When SnBiSbTe<sub>4</sub> (space group C2/m, No. 12) is calculated with PET-MAD-S 1.6 (machine-learned potential), the Voigt–Reuss–Hill shear modulus is 12.28 GPa, the E<sub>VRH</sub> is 33.41 GPa, the highest Γ-point phonon frequency of the simulation cell is 143.4 cm-1, the Poisson's ratio ν<sub>H</sub> in the Hill approximation is 0.361, the longitudinal sound speed in the polycrystalline material is 2.830 km s⁻¹ and the aggregate shear-wave velocity V<sub>S</sub> is 1.322 km s⁻¹.
When a Sn atom occupying an As lattice site (site 3 of 3) in Al<sub>6</sub>PAs<sub>3</sub>Sb<sub>2</sub> (space group P1, No. 1) (1 out of 6) is calculated with PBE, the calculated largest spacing between adjacent energy levels near the Fermi level is 0.405 eV and the calculated HOMO-LUMO gap is 0.000 eV.
We ran MEAM (force field) on MnFe<sub>2</sub>Co (space group Imma, No. 74) and found that its bulk modulus B<sub>0</sub> is 186 GPa.
We ran r2SCAN on the (010) face of IrMoO<sub>5</sub> (space group Amm2, No. 38) (9.8 Å thin film) (remark: doubtful: it includes the strain energy of another functional's geometry) and found that its surface energy per unit area is 0.9 J/m2.
When t-ZrO<sub>2</sub> is calculated with r2SCAN, the average volume per atom is 11 A^3/atom. In experiments on it, the volume is 11.13 Å³/atom (diffraction).
When an Al atom occupying a Hg lattice site (site 3 of 5) in CdHg<sub>5</sub>S<sub>6</sub> (space group Pm, No. 6) (with 20% aluminum) is calculated with PBE, the a is 7.307 Å, the b is 4.167 Å, the lattice parameter c is 10.34 Å, the mean distance between the dopant and its 4 nearest neighbours is 2.367 Å and the ΔV/V (per-atom volumes) is -1.883 %.
When HgInAlO<sub>4</sub> (space group R3m, No. 160) is calculated with MACE-MPA-0 (machine-learned potential), the bulk modulus B<sub>0</sub> is 139 GPa.
When the (11-20) surface of Sc2Ni2SnTe (space group R3m) (4.3 Å film) is calculated with PBEsol, the ionization potential (IP) is 3.8 eV.